{"formula": "tetragonal NbAgIn2", "sg": "P4/mmm", "case": "Li_Ag center, 1 in every 8 substituted", "xc": "SevenNet-l3i5 (machine-learned potential)", "substitution energy [eV]": -0.83}
{"formula": "monoclinic Ba3Sr3Bi2SbCl3", "sg": "Cm", "xc": "DFT-HSE06", "remark": "doubtful", "electron effective mass [electron masses]": 0.26}
{"formula": "trigonal Ga7AlN6P2", "sg": "P3m1", "case": "Vac_P^{0} center (next to 4 Ga), 48-atom simulation cell, with respect to the elemental phases", "xc": "SG4", "remark": "doubtful: it includes the strain energy of another functional's geometry", "formation energy [eV]": -0.45}
{"formula": "orthorhombic ScPoBr", "sg": "Pmmn", "case": "two-dimensional structure, 1-layer", "xc": "r2SCAN+D3(BJ)", "cleavage energy [J/m²]": 0.24}
{"formula": "monoclinic Zr2S3Se", "sg": "C2/m", "case": "two-dimensional structure, 1-layer", "xc": "HSE06+D3", "ionization energy [eV]": 6.70, "experiment": "ZrS1.5Se0.5 (alloy, P-3m1): ionisation energy 6.74 eV ((001) face, photoemission threshold)"}
{"formula": "cubic V3Al2C", "sg": "P4_132", "xc": "DFT-PBEsol", "density of states within about 0.4 eV of the Fermi level [states/eV per atom]": 0.534}
{"formula": "ZrVTe4", "sg": "P2/m", "case": "sheet, 2 layers", "xc": "TM", "magnetic moment [μB per atom]": 0.23}
{"formula": "tetragonal TiPd2", "sg": "I4/mmm", "case": "Sn_Pd center, 1 in every 18 substituted", "xc": "MS0", "remark": "doubtful: it includes the strain energy of another functional's geometry", "substitution energy [eV]": -0.71}
{"formula": "monoclinic ZrRuSi", "sg": "Cc", "case": "Vac_Si^{0} center (next to 3 Ru and 6 Zr), supercell of 36 atoms", "xc": "optB88-vdW", "density of states within about 0.4 eV of the Fermi level [states/eV per atom]": 0.510}
{"formula": "monoclinic Al3Ga3N2P3As", "sg": "Cm", "xc": "DFT-HSE06", "computed band gap [eV]": 0.97}
{"formula": "cubic RhBiSe", "sg": "P2_13", "case": "(001) slab, film thickness 6.3 Å", "xc": "DFT-PBEsol", "work function [eV]": 4.34}
{"formula": "trigonal CoAuCuSn3", "sg": "P-3m1", "xc": "r2SCAN+rVV10", "volume [Å³ per atom]": 18.9}
{"formula": "LaYAgCu", "sg": "F-43m", "xc": "PET-OMAD-S (machine-learned potential)", "longitudinal speed of sound in a polycrystal [km/s]": 3.525, "transverse speed of sound in a polycrystal [km/s]": 1.599, "elastic Debye temperature [K]": 187.5}
{"formula": "BaNi3", "sg": "R-3m", "xc": "r2SCAN+rVV10", "volume [Å³ per atom]": 18.9}
{"formula": "A15 Nb3Ge", "case": "Mg_Nb center, Mg doping level: 8.33%", "xc": "r2SCAN+D3(BJ)", "density of states within about 0.4 eV of the Fermi level [states/eV per atom]": 0.768}
{"formula": "HfMn4As2", "sg": "P42/mnm", "case": "(100) surface, 10.4 Å film", "xc": "rVV10", "remark": "doubtful", "magnetic moment [μB per atom]": 0.39}
{"formula": "monoclinic MgY2Te4", "sg": "C2/m", "case": "(010) slab, film thickness 10.6 Å", "xc": "DFT-HSE06", "computed band gap [eV]": 1.93}
{"formula": "orthorhombic YScInN3", "sg": "Pmmn", "case": "(010) slab, film thickness 7.1 Å", "xc": "SCAN+rVV10", "remark": "doubtful: it includes the strain energy of another functional's geometry", "surface energy [J/m²]": 1.22}
{"formula": "monoclinic SrCa2YPd", "sg": "P2/m", "xc": "vdW-DF3-opt1", "density of states within about 0.4 eV of the Fermi level [states/eV per atom]": 0.906}
{"formula": "LiNbO3-type ZnTiO3", "sg": "R3c", "case": "In_Zn center, 1 in every 8 substituted", "xc": "DFT-r2SCAN", "net spin moment of the cell [μB]": 1, "largest spin moment on one atom [μB]": 0.126}
{"formula": "tetragonal MgLa2InN", "sg": "P4/mmm", "case": "Fe_Mg center, 1 in every 6 substituted", "xc": "DFT-r2SCAN", "density of states within about 0.4 eV of the Fermi level [states/eV per atom]": 0.424, "spin polarisation near the Fermi level [%]": -2.87, "net spin moment of the cell [μB]": 2.736, "largest spin moment on one atom [μB]": 2.692}
{"formula": "WAs2", "sg": "C2/m, No. 12", "case": "substitutional Br on the As site (6-fold site), x_Br = 12.5%", "xc": "DFT-r2SCAN", "density of states within about 0.4 eV of the Fermi level [states/eV per atom]": 0.418}
{"formula": "Hf8C4N3", "sg": "C2/m", "case": "neutral Hf vacancy (next to 2 C and 3 N), 30-atom cell, from the pure elements", "xc": "MACE-MPA-0 (machine-learned potential)", "formation energy [eV]": 4.23}
{"formula": "trigonal Ca2Pt6Si3", "sg": "P31m", "case": "In_Si center, 1 in every 9 substituted", "xc": "DFT-HSE06", "substitution energy [eV]": 1.32}
{"formula": "cubic InNiGe", "sg": "F-43m", "case": "Ni_Ge^{0} center, supercell of 24 atoms", "xc": "DFT-r2SCAN", "mean outward shift of the defect site's first shell of neighbours [Å]": 0.068, "largest shift of a host atom [Å]": 0.118}
{"formula": "RbKCaH4", "sg": "I4mm", "xc": "PET-OMAD-S (machine-learned potential)", "volume [Å³ per atom]": 19.8}
{"formula": "monoclinic PtTa2Te3Se3", "sg": "Cm", "xc": "r2SCAN+rVV10", "density [g/cm³]": 8.710, "mean distance to the nearest neighbour [Å]": 2.591, "lattice constant a [Å]": 13.31, "lattice constant b [Å]": 3.479, "lattice constant c [Å]": 11.01, "β of the conventional cell [°]": 118.3}
{"formula": "tetragonal Rb2HgSnTe4", "sg": "I-42m", "case": "Cs_Rb center, 1 in every 8 substituted", "xc": "DFT-PBEsol", "substitution energy [eV]": -0.05}
{"formula": "orthorhombic Zr3Ge2SiN8", "sg": "Imm2", "xc": "DFT-r2SCAN", "lattice constant a [Å]": 5.897, "lattice constant b [Å]": 6.218, "lattice constant c [Å]": 9.123}
{"formula": "monoclinic Ag2AlTe3", "sg": "Cc", "case": "(010) slab, film thickness 6.6 Å", "xc": "r2SCAN+SOC", "remark": "doubtful: it includes the strain energy of another functional's geometry", "surface energy [J/m²]": 0.36}
{"formula": "tetragonal TaNi6In", "sg": "P4/mmm", "xc": "PBEsol+DMFT", "largest lasting moment of a d shell in the paramagnet [μB]": 0.051, "largest instantaneous moment of a d shell [μB]": 1.030}
{"formula": "Ba2Ag", "sg": "P-3m1", "xc": "DFT-r2SCAN", "computed band gap [eV]": 0.00}